ferroelectric CsH2AsO4: calculated and measured properties

### Volume
| source | value | notes |
|---|---|---|
| r²SCAN+rVV10 | 15.49 Å³/atom | calculated |
| DFT-PBE | 16.86 Å³/atom | calculated |
| DFT-HSE06 | 16.32 Å³/atom | calculated |
| the RPA on the volume (on r²SCAN's orbitals) | 16.18 Å³/atom | calculated |
| SevenNet-l3i5 (machine-learned potential) | 16.77 Å³/atom | calculated |
| DFT-PBEsol | 15.63 Å³/atom | calculated |
| DFT-r2SCAN | 16 Å³/atom | calculated |
| experiment | 15.72 Å³/atom | diffraction |